CoPt3 (#221); HISS; density of states within about 0.4 eV of the Fermi energy 0.483 states/eV per atom; near-EF spin polarization -6.45 %; largest single-site spin moment (m_max) 2.546 μ_B; vs measured: ordered moment = 1.64 μB (Cu3Au type, for Co, atomically ordered)
Hf4NbCN4 (#8), neutral antisite Nb on the Hf sublattice (Nb_Hf) (site 4 of 4), 30-atom supercell; MS-PBEl; density of states within about 0.4 eV of the Fermi energy 0.298 states/eV per atom
BaMg2Ag4 (#139); mBEEF; density of states within about 0.4 eV of the Fermi energy 0.366 states/eV per atom
Hf2RhNiCu2Al2 (#115), Rh-site Ru (Ru_Rh), 1 out of 4; TM; density of states within about 0.4 eV of the Fermi energy 0.527 states/eV per atom
HfCu8In3 (P1), neutral In vacancy (next to 12 Cu, 3 Hf and 1 In), 36-atom cell; HSE; density of states within about 0.4 eV of the Fermi energy 0.212 states/eV per atom
Al8C3N4 (#166); DFT-LDA; density of states within about 0.4 eV of the Fermi energy 0.084 states/eV per atom
MnFe2Co2 (#156), Mn-site Cr (Cr_Mn) (next to 6 Co and 6 Mn), 16.7% Cr doping; GAM (remark: doubtful); density of states within about 0.4 eV of the Fermi energy 1.295 states/eV per atom; near-EF spin polarization -41.70 %; net spin magnetic moment per cell 60.48 μ_B; largest single-site spin moment (m_max) 2.612 μ_B
ZrTiSe2Te2 (P3m1), Br substituting for Te (next to 3 Ti), 1 in 8; rev-vdW-DF2; density of states within about 0.4 eV of the Fermi energy 0.538 states/eV per atom
Zr2CuSi4 (#63), Zr-site Hf (Hf_Zr) (10-fold site), 25% Hf doping; HSE; density of states within about 0.4 eV of the Fermi energy 0.217 states/eV per atom
In4GaAlSb6 (#5), In-site Cd (Cd_In) (site 2 of 4), 1 out of 12; DFT-LDA; density of states within about 0.4 eV of the Fermi energy 0.401 states/eV per atom
MgTiPdIn (P4mm); HSE; density of states within about 0.4 eV of the Fermi energy 0.488 states/eV per atom; Voigt–Reuss–Hill shear modulus 37.05 GPa; aggregate Young's modulus Y (VRH) 96.61 GPa; elastic modulus C11 120.5 GPa; elastic modulus C12 62.05 GPa; elastic modulus C13 68.47 GPa
full-Heusler NbNi2Sn; HISS; density of states within about 0.4 eV of the Fermi energy 0.338 states/eV per atom
Hf4Nb2C3N3 (#10), neutral vacant Hf site (Va_Hf) (site 2 of 2), 24-atom supercell; GGA-PBEsol; density of states within about 0.4 eV of the Fermi energy 0.255 states/eV per atom
Ba4SrSn3O12 (Im-3m), neutral Sr-on-Ba antisite, 40-atom cell; MS-B86bl; density of states within about 0.4 eV of the Fermi energy 0.765 states/eV per atom
tetragonal SrRuO3 (#140); r²SCAN; density of states within about 0.4 eV of the Fermi energy 0.290 states/eV per atom; near-EF spin polarization -77.09 %; largest single-site spin moment (m_max) 1.247 μ_B; vs measured: SrRuO3 (Pnma): ordered moment = 1.4 μB (for Ru, neutron powder diffraction)
Ba2SrSn2Sb4 (#12); SG4; density of states within about 0.4 eV of the Fermi energy 0.308 states/eV per atom
ordered Mo0.5W1.5Ru5Cu (#44); HSE; density of states within about 0.4 eV of the Fermi energy 0.541 states/eV per atom; ΔH_mix relative to W2Ru5Cu (Amm2) and Mo2Ru5Cu (Amm2) 0.147 meV atom⁻¹
SrNi2Ge (#194), Ni-site Ag (Ag_Ni), 1 out of 16; DFT-LDA; density of states within about 0.4 eV of the Fermi energy 0.615 states/eV per atom
NiCu2O4 (#70), Ni-site Co (Co_Ni), 1 out of 4; r²SCAN; density of states within about 0.4 eV of the Fermi energy 0.296 states/eV per atom; near-EF spin polarization -63.12 %; net spin magnetic moment per cell 8.996 μ_B; largest single-site spin moment (m_max) 2.758 μ_B
SrCo3B2 (P6/mmm), neutral B vacancy, 36-atom cell; GGA-PBEsol; density of states within about 0.4 eV of the Fermi energy 0.688 states/eV per atom
IrAgCu2Al4 (#156), neutral antisite Al on the Ir sublattice (Al_Ir), 32-atom supercell; OFR2; density of states within about 0.4 eV of the Fermi energy 0.260 states/eV per atom
CuF3 (#204), Cu-site Pt (Pt_Cu), 1 out of 8; BEEF-vdW; density of states within about 0.4 eV of the Fermi energy 0.620 states/eV per atom
τ-MnAl, Mn-site Ta (Ta_Mn), 1 out of 16; HSE; density of states within about 0.4 eV of the Fermi energy 0.384 states/eV per atom; near-EF spin polarization -33.57 %; largest single-site spin moment (m_max) 4.135 μ_B
PtGe2(110) slab (#58), 8.5 Å thick film; HSE; density of states within about 0.4 eV of the Fermi energy 0.266 states/eV per atom
BaBi4O6Cl2 (#139), Cl-site Br (Br_Cl), 1 out of 4; HSE03; density of states within about 0.4 eV of the Fermi energy 0.091 states/eV per atom
Ta11TiAl3C9 (Cm), middle pair; GGA-PBEsol; density of states within about 0.4 eV of the Fermi energy 0.273 states/eV per atom
ScPdNi4 (F-43m), neutral Sc vacancy, 24-atom cell; GGA-PBEsol; density of states within about 0.4 eV of the Fermi energy 1.504 states/eV per atom
CdI2-type HfTe2; r²SCAN+D3(BJ); density of states within about 0.4 eV of the Fermi energy 0.206 states/eV per atom
WMnFe4 (#216), neutral vacant Fe site (Va_Fe), 24-atom supercell; TM; density of states within about 0.4 eV of the Fermi energy 0.843 states/eV per atom; near-EF spin polarization -18.39 %; net spin magnetic moment per cell 41.17 μ_B; largest single-site spin moment (m_max) 3.288 μ_B
ordered LaGa0.5Al3.5 (#115), neutral vacant Al site (Va_Al) (site 2 of 5), 30-atom supercell; MS1; density of states within about 0.4 eV of the Fermi energy 0.438 states/eV per atom
Ti3Sn (#221); WC; density of states within about 0.4 eV of the Fermi energy 1.518 states/eV per atom
HfPd2In (#123), neutral antisite In on the Pd sublattice (In_Pd), 32-atom supercell; GGA-PBEsol; density of states within about 0.4 eV of the Fermi energy 0.443 states/eV per atom